1. α-strontium pyrovanadate: PBE0 magnetization M 0.0 μB/atom
2. Rb4HfO4 (P-421c, no. 114): DFT (r2SCAN) magnetization M 0.0 μB/atom
3. BiCd2O2(PO4) (Pna21, no. 33): DFT (r2SCAN) magnetization M 0.0 μB/atom
4. SrSiF6 (strontium fluorosilicate) (P42/mcm, no. 132): DFT (r2SCAN) magnetization M 0.0 μB/atom
5. Ru3P2 (P-3m1): DFT (r2SCAN) magnetization M 0.0 μB/atom
6. LaRhSi (P213): DFT (r2SCAN) magnetization M 0.0 μB/atom
7. Y3Ni2In (Amm2, no. 38): DFT (r2SCAN) magnetization M 0.0 μB/atom
8. Hg2(SO3)(SO4) (Pm, no. 6): DFT (r2SCAN) magnetization M 0.0 μB/atom
9. PrAlGe (I41md, no. 109): DFT (r2SCAN) (remark: 4f moments left out) magnetization M 0.0 μB/atom [measured: saturation moment per atom 0.8167 μB (along c, 2 K, saturation magnetization)]
10. Ga2UO6 (Cm, no. 8): r²SCAN+rVV10 magnetization M 0.0 μB/atom
11. RhCu7 (Fm-3m, no. 225): DFT (r2SCAN) magnetization M 0.0 μB/atom
12. monoclinic lithium metatitanate: hybrid DFT (HSE06) magnetization M 0.0 μB/atom
13. Zn3S2Cl2 (Pm, no. 6): DFT (r2SCAN) magnetization M 0.0 μB/atom
14. Cs2Pa6As9 (P-31m, no. 162): DFT (PBE) magnetization M 0.0 μB/atom
15. B2 ScRh (Pm-3m, no. 221): DFT (PBE) magnetization M 0.0 μB/atom
16. Zr2SnC MAX phase (P63/mmc): r²SCAN+rVV10 magnetization M 0.0 μB/atom
17. ZrNF (zirconium nitride fluoride) (Fmmm, no. 69): r²SCAN+rVV10 magnetization M 0.0 μB/atom
18. NbO2 (I41/a): DFT (r2SCAN) magnetization M 0.0 μB/atom
19. Cs2Pt3CdTl4 (P63/mmc, no. 194): DFT (r2SCAN) magnetization M 0.0 μB/atom
20. Bi2MgS4 (C2/m): DFT (r2SCAN) magnetization M 0.0 μB/atom
21. YOF (yttrium oxyfluoride) (P-3m1, no. 164): DFT (r2SCAN) magnetization M 0.0 μB/atom
22. ThAl (Cmcm): DFT (PBE) magnetization M 0.0 μB/atom
23. LaNiGa2 (Cmcm, no. 63): DFT (PBEsol) magnetization M 0.0 μB/atom
24. CsIrGe (P63/mmc, no. 194): DFT (r2SCAN) magnetization M 0.0 μB/atom